Simulation summary

SrLuCuS3 (Cmcm, No. 63) | r2SCAN+rVV10 | compression modulus 67 GPa
InAlO3 (C2/m) | r2SCAN meta-GGA | net magnetization 0.00 μB/atom
Ruddlesden-Popper Ba2ZrO4 (I4/mmm) | HSE06 hybrid DFT | ΔHf -3.20 eV per atom
YCo4 (I4/mmm) | r2SCAN meta-GGA | mean atomic volume 14.8 Å^3/atom
Li13Ga5 (P-3m1, No. 164) | DFT (PBE) | ρ 2.55 g cm⁻³ | decomposition energy ΔEd (compound minus competing phases) 7 meV per atom | cohesive energy Ec 2.14 eV per atom | Fermi-level density of states 0.38 per eV per atom
Cu2GaAlTe4 (I-4, No. 82) | HSE06 hybrid DFT | calculated minimum direct band gap 1.66 eV; vs measured: Cu2GaAlTe4 (alloy, I-42d): band gap = 1.45 eV (nanostructure)
LaSnSi (Cmcm, No. 63) | r2SCAN meta-GGA | mean atomic volume 27.0 Å^3/atom
KCo2Sb2 (I4/mmm, No. 139) | r2SCAN meta-GGA | ΔHf -0.10 eV per atom
LiReMn2H6 (R-3) | r2SCAN+rVV10 | ΔHf -0.13 eV per atom
CuAu7 (C2/m, No. 12) | r2SCAN meta-GGA | ΔHf 0.02 eV per atom
Fe2NCl (Pna21, No. 33) | r2SCAN+rVV10 | net magnetization 0.00 μB/atom
Ba2SbBSe5 (C2), gap: HSE06, wavelength: 589, thickness: 500 | r2SCAN+rVV10 with independent particles and HSE06's gap, at long wavelengths | zero-frequency IPA refractive index n(0) 2.42 | long-wavelength birefringence in the independent-particle approximation 0.245
Cr2ReO6 (P42/mnm, No. 136) | a test of r2SCAN+U's magnetic order (no splitting calculated) | HSE06 mean altermagnetic band splitting 0.000 eV
LiAs5O12 (P21/m, No. 11) | HSE06 hybrid DFT | ρ 4.79 g cm⁻³
PdTa2S5 (C2/m, No. 12) | DFT (PBE) | ΔHf -0.90 eV per atom
MgNb2O4 (Pnnm, No. 58) | r2SCAN meta-GGA | shear modulus μ 123 GPa | Young's modulus (Y) 301 GPa
YCuSe2 (P2/m) | HSE06 hybrid DFT | calculated band gap 1.75 eV
Na2BaWO5 (Ama2) | r2SCAN meta-GGA | compression modulus 53 GPa
Lu2Th3C (R-3m, No. 166) | r2SCAN meta-GGA | shear modulus μ 39.9 GPa | Young's modulus (Y) 99 GPa
LiLuO2 (Pnma, No. 62) | PBEsol, Reuss's bound at 300 K | BR (300 K, PBEsol) 126 GPa
KNiCrF6 (Imma, No. 74) | r2SCAN+U+rVV10 | mean atomic volume 14.4 Å^3/atom
Zr13Co8Au6Sn13 (R3, No. 146) | r2SCAN meta-GGA | calculated minimum direct band gap 0.82 eV
NaVBr3 (Cmcm, No. 63) | r2SCAN+rVV10 | mean atomic volume 28.5 Å^3/atom
MgAlSiN3 (P21) | HSE06 hybrid DFT | calculated minimum direct band gap 5.82 eV | ρ 3.20 g cm⁻³ | decomposition energy ΔEd (compound minus competing phases) 1 meV per atom